DFT results

- hexagonal Pt1 Te2 Ti6 [P-62m]: r²SCAN interband ε2 (3 eV) 19, interband ε2 (5 eV) 7.9
- CaFe2Ga2C [P4/mmm]: r²SCAN field gradient Vzz (Ca) 0.53 ×10²¹ V/m², field gradient's asymmetry (Ca) 0.09, quadrupole coupling size (Ca) 0.520 MHz, highest NQR line (Ca) 0.111 MHz, field gradient Vzz (Fe) -4.01 ×10²¹ V/m², field gradient's asymmetry (Fe) 0.23
- trigonal As1 Fr1 O6 Te1 [P312]: r²SCAN field gradient Vzz (Fr) -43.6 ×10²¹ V/m², field gradient's asymmetry (Fr) 0.00, field gradient Vzz (As) 1.00 ×10²¹ V/m², field gradient's asymmetry (As) 0.00, quadrupole coupling size (As) 7.54 MHz, highest NQR line (As) 3.77 MHz
- Cs3PmDy2Te6 [C2/m]: r2SCAN+rVV10 formation energy -1.67 eV per atom
- tetragonal Co1 Sc4 Zr1 [P4/mmm]: r²SCAN wavelength (dip in reflectance) 410 nm, reflectance (dip in reflectance) 43 %
- monoclinic N4 Na2 Np1 Ta1 [P2/m]: r²SCAN electron density of states mass 1.8 m_e, effective density of conduction states at 300 K 6e+19 per cm³, distance to the next conduction band of its spin 0.24 eV, hole mass 3.1 m_e, hole density of states mass 6.9 m_e, effective density of valence states at 300 K 4.6e+20 per cm³
- kieserite-type NiSeO4·H2O: GW (G0W0 from r2SCAN) calculated band gap 5.67 eV
- Cr3Nb5Se20 [Pm]: r2SCAN+rVV10 shear modulus 26.3 GPa, Young's modulus 64.8 GPa, Poisson ratio 0.23, density 5.93 g/cm³, hydrostatic bulk modulus 36.7 GPa, universal anisotropy index 1.3
- orthorhombic Ba2 Bi1 O5 Sc1 [Cmc2_1]: r2SCAN + spin-orbit coupling r2SCAN gap with the coupling 2.14 eV
- tetragonal Ag1 Ca2 Ge3 Pt4 [P-4m2]: r²SCAN states at Fermi level with spin-orbit coupling 0.51 per eV per atom
- orthorhombic Br2 O1 Os1 [Immm]: r2SCAN+rVV10 calculated band gap 0.49 eV
- monoclinic Mn5 Pd6 Sb1 [P2/m]: r²SCAN nearest neighbours (Mn–Pd) 2.70 Å, nearest neighbours (Pd–Sb) 2.77 Å
- orthorhombic Li1 Ni1 Pa2 S5 [Cmc2_1]: r²SCAN electrons per atom (filled shells, Ni 3d) 8.8, band centre from the Fermi level (filled shells, Ni 3d) -1.77 eV, electrons per atom (filled shells, Pa 6d) 2.6, electrons per atom (filled shells, Pa 5f) 1.7, band centre from the Fermi level (filled shells, Pa 5f) -1.56 eV, electrons per atom (filled shells, S 3p) 4.5
- tetragonal In5 Ir1 Pu1 [P4/mmm]: r²SCAN volume 23.2 Å³ per atom
- tetragonal Br1 H2 I1 Sr2 [P4mm]: r2SCAN+rVV10 calculated band gap 3.96 eV
- hexagonal Ni3 Y7 [P6_3mc]: r²SCAN volume 25.4 Å³ per atom
- VO(SO4)·3H2O [P21/c]: r2SCAN+U+rVV10 effective density of valence states at 300 K 1.2e+21 per cm³, distance to the next valence band of its spin 0.00 eV, distance to the valence top of the other spin 1.59 eV
- triclinic Co1 Mg1 O3 [P-1]: r2SCAN+U electrons per atom (filled shells, Co 3d) 6.9, band centre from the valence band top (filled shells, Co 3d) -3.42 eV, electrons per atom (filled shells, O 2p) 5.1, band centre from the valence band top (filled shells, O 2p) -2.82 eV
- HfVW [Imma]: r²SCAN mean Bader charge (Hf) 1.29 e, mean Bader charge (V) 0.21 e, mean Bader charge (W) -1.50 e
- PdIrO4 [P2/m]: r²SCAN mean Bader basin volume (Pd) 11.3 Å³, mean Bader basin volume (Ir) 11.7 Å³, mean Bader basin volume (O) 10.2 Å³
- tetragonal Au1 Fe1 Pd2 [P4/mmm]: r²SCAN magnetic moment 0.97 μB per atom
- orthorhombic Cu1 Rh1 Zn6 [Pmm2]: r²SCAN interband ε2 (0.5 eV) 77, interband ε2 (0.75 eV) 54, interband ε2 (1 eV) 33, interband ε2 (1.25 eV) 26, interband ε2 (1.5 eV) 25, interband ε2 (2 eV) 16
- C3H12Ag2Br2N6S3 [P2/c]: r2SCAN+rVV10 volume 12.4 Å³ per atom; vs lab value: volume = 12.72 Å³/atom (100 K, diffraction)
- cubic Hf [Im-3m]: r²SCAN states at Fermi level with spin-orbit coupling 1.81 per eV per atom, cohesive energy with spin-orbit coupling 5.81 eV/atom; vs lab value: Hf (P63/mmc): cohesive energy = 619.2 kJ/mol, or 6.418 eV per atom (atomisation enthalpy)
- Ba2YWO6 [C2/m]: r2SCAN+U shifted to the HSE06 gap refractive index at 589 nm (nearly perpendicular to the ab plane) 2.25, refractive index at 589 nm (at 4° from a) 2.32, refractive index at 589 nm (along b) 2.33
- tetragonal Ag1 C1 Rh1 Y2 [P4/mmm]: r²SCAN formation energy -0.53 eV per atom
- monoclinic Al1 Sb2 Ti8 [C2/m]: r²SCAN states at the Fermi level 0.53 per eV per atom
- orthorhombic Br5 Cl1 Mo1 Rb2 [Fmm2]: r2SCAN+U+rVV10 hole mass (along b) 1.4 m_e, hole mass (along a) 1.8 m_e, hole mass (along c) 5.7 m_e
- rhombohedral Pd2 Sn1 Ti2 [R-3m]: r²SCAN magnetisation 0.30 T, spin polarisation at Fermi level 70 %
- triclinic Nb1 O24 P6 W3 [P1]: HSE06 calculated band gap 0.45 eV
- monoclinic Ag1 Cr1 O6 Te1 [Cc]: r²SCAN hole mass (normal to the bc plane) 3.4 m_e, hole mass (along b) 15 m_e, hole mass (along c) 24 m_e
- monoclinic B1 Ba2 Ge2 Ir2 [C2/m]: r²SCAN quadrupole coupling size (Ge) 42.5 MHz, highest NQR line (Ge) 7.04 MHz, field gradient Vzz (B) -2.75 ×10²¹ V/m², field gradient's asymmetry (B) 0.11, quadrupole coupling size (B) 2.70 MHz, highest NQR line (B) 1.35 MHz